{"compound": "tetragonal K2Zn6O7", "space_group": "P42/mnm", "system": "(100)-plane biaxial strain: +1.5%", "observed": "unstrained K2Zn6O7 (P42nm): volume = 13.20 Å³/atom (diffraction)", "method": "PBEsol", "volume per atom [Å3/atom]": 13.2}
{"compound": "tetragonal Ga4PBi2Sb", "space_group": "I-42m", "system": "under 2 GPa", "method": "PET-MAD-S 1.6+D3(BJ) (machine-learned potential)", "volume per atom [Å3/atom]": 26.5}
{"compound": "orthorhombic GeSi2O6", "space_group": "C222", "system": "(001)-plane biaxial strain: +1.2%", "method": "PBEsol", "volume per atom [Å3/atom]": 14.8}
{"compound": "hexagonal Sc2GaAlO6", "space_group": "P-6m2", "system": "under 12 GPa", "method": "LDA", "volume per atom [Å3/atom]": 9.9}